{"formula": "AlBiO₃", "sg": "C2/m", "xc": "HSE06", "remark": "without LO-TO splitting", "highest optical phonon frequency at Γ [1/cm]": 662}
{"formula": "Mo₂AlNi", "sg": "Cmmm", "xc": "MACE-MPA-0 (machine-learned potential)", "atomic volume [Å³/atom]": 14.2}
{"formula": "rubidium cadmium trichloride (RbCdCl₃)", "sg": "P6₃/mmc", "xc": "r2SCAN-L", "conduction-band effective mass [m₀]": 0.44}
{"formula": "MgCd₂ZnTe₄", "sg": "R3m", "xc": "PBEsol", "Debye temperature from elastic wave velocities [K]": 175.4}
{"formula": "LaHgS₂", "sg": "Pmma", "xc": "N12", "minimum optical phonon frequency ω_min at the Γ point (imaginary modes negative) [1/cm]": -184.7}
{"formula": "lithia (Li₂O)", "sg": "P4₂/mnm", "case": "-3.6% biaxial strain in the (110) plane", "xc": "LDA", "calculated smallest direct gap [eV]": 3.242}
{"formula": "Hg₅Se₃Te₂", "sg": "R3m", "xc": "Stillinger-Weber (force field)", "atomic volume [Å³/atom]": 30.3}
{"formula": "Sc₂ZrPdPt₂", "sg": "C2/c", "case": "+2% biaxial strain in the (001) plane, other dimensions held", "xc": "r²SCAN", "DOS near E_F (about ±0.4 eV) [states/eV per atom]": 0.500, "strain energy [meV/atom]": 14.38, "half-trace of the in-plane stress tensor (compression negative) [GPa]": 5.836}
{"formula": "ScSeCl", "sg": "F-43m", "xc": "AM05", "strong optical absorption onset E_onset at 10 μm⁻¹ [eV]": 2.138, "589 nm reflectivity [%]": 38.01, "real part of the complex refractive index at 589 nm": 4.183, "k (589 nm)": 0.360, "real part of the complex refractive index at 193 nm": 1.640, "k (193 nm)": 1.026}
{"formula": "Sc₄Ga₂N", "sg": "I4/mmm", "case": "on the lattice of Y4Ga2N", "xc": "r²SCAN", "DOS near E_F (about ±0.2 eV) [states/eV per atom]": 0.615}
{"formula": "anhydrite (CaSO4)", "sg": "Cmcm", "case": "-0.8% uniaxial strain along [100]", "xc": "MS2", "calculated smallest direct gap [eV]": 7.121}
{"formula": "MgHf₃N₄", "sg": "Pm3̄m", "xc": "PBEsol", "DOS near E_F (about ±0.2 eV) [states/eV per atom]": 0.158, "G_Hill [GPa]": 186.7, "isotropic Young's modulus in the Voigt–Reuss–Hill (VRH) scheme [GPa]": 451.4, "c11 [GPa]": 548.8, "c12 [GPa]": 113.6, "c44 [GPa]": 168.5}
{"formula": "Pb₄CdS₃Se₂", "sg": "I4mm", "xc": "PBEsol", "remark": "doubtful: the gap is so narrow that the bands may be crossed or inverted", "calculated bandgap [eV]": 0.08}
{"formula": "CaCu2Zn2B", "sg": "P4/mmm", "xc": "PBEsol", "atomic volume [Å³/atom]": 14.7}
{"formula": "Mo₂AsP", "sg": "Imm2", "xc": "BEEF-vdW", "E_f [eV/atom]": -0.37}
{"formula": "LaScO3", "sg": "R-3", "case": "on the lattice of LaLuO3", "xc": "HSE06", "calculated smallest direct gap [eV]": 5.601, "measured": "unstrained LaScO3 (Pnma): band gap = 6.0 eV (onset of optical conductivity)"}
{"formula": "LiCuS", "sg": "F4̄3m", "xc": "r²SCAN", "E_f [eV/atom]": -0.87}
{"formula": "MoWIrCu", "sg": "F222", "xc": "optB88-vdW", "atomic volume [Å³/atom]": 14.6}
{"formula": "BaLuO₆I", "sg": "P312", "case": "+1% biaxial strain in the (0001) plane", "xc": "MACE-MPA-0 (machine-learned potential)", "minimum optical phonon frequency ω_min at the Γ point (imaginary modes negative) [1/cm]": 77.86}
{"formula": "Sn3Ge2Si3", "sg": "P3m1", "case": "at 1 GPa", "xc": "LDA", "atomic volume [Å³/atom]": 25.1}
{"formula": "GaAl₂B₂N₅", "sg": "Cm", "case": "+5.4% shear strain between [001] and [010]", "xc": "PBEsol", "remark": "without LO-TO splitting", "highest optical phonon frequency at Γ [1/cm]": 998}
{"formula": "silicon monophosphide (SiP)", "sg": "P3̄m1", "case": "-2% biaxial strain in the (0001) plane", "xc": "rev-vdW-DF2", "strain energy [meV/atom]": 9.884, "half-trace of the in-plane stress tensor (compression negative) [GPa]": -3.934}
{"formula": "magnesium dioxide (MgO₂)", "sg": "Cmcm", "xc": "r²SCAN", "E_f [eV/atom]": -1.60, "measured": "MgO2 (Pa-3): formation enthalpy = -148.9 kcal/mol, or -2.152 eV/atom (298 K)"}
{"formula": "In3Al2As3Sb2", "sg": "R3m", "xc": "HSE06", "E_f [eV/atom]": -0.33}
{"formula": "Cs₄Cu₄TeSe₃", "sg": "Cm", "xc": "DD-PBE0", "calculated bandgap [eV]": 3.42}
{"formula": "GaAl₂InAs₂PSb", "sg": "Pm", "xc": "HSE06", "m_h* (harmonic average over directions) [m₀]": 0.197, "mixing enthalpy with respect to Pm GaAl₃As₂PSb and Pm GaIn₃As₂PSb [meV/atom]": -1.02}
{"formula": "Al5P2AsN2", "sg": "I-4m2", "xc": "HISS", "atomic volume [Å³/atom]": 15.8}
{"formula": "Ir₂RhZn", "sg": "Pmm2", "xc": "r²SCAN", "atomic volume [Å³/atom]": 13.9}
{"formula": "MgCdZnS₃", "sg": "R3m", "case": "-2% uniaxial strain along [11-20]", "xc": "HSE12s", "calculated bandgap [eV]": 2.91}
{"formula": "Cu₂GaAl₂", "sg": "P3̄m1", "xc": "HSE06", "remark": "without LO-TO splitting", "highest optical phonon frequency at Γ [1/cm]": 338}
{"formula": "quartz (silicon dioxide)", "sg": "P3₂21", "case": "+2% biaxial strain in the (0001) plane, other dimensions held", "xc": "PET-OMAD-S (machine-learned potential)", "strain energy [meV/atom]": 2.690, "half-trace of the in-plane stress tensor (compression negative) [GPa]": 1.575}
{"formula": "BaAu₃", "sg": "R3̄m", "xc": "PET-OMat-S (machine-learned potential)", "G_Hill [GPa]": 17.35, "isotropic Young's modulus in the Voigt–Reuss–Hill (VRH) scheme [GPa]": 47.01, "c11 [GPa]": 102.3, "c12 [GPa]": 64.20, "c13 [GPa]": 22.29, "c33 [GPa]": 80.30}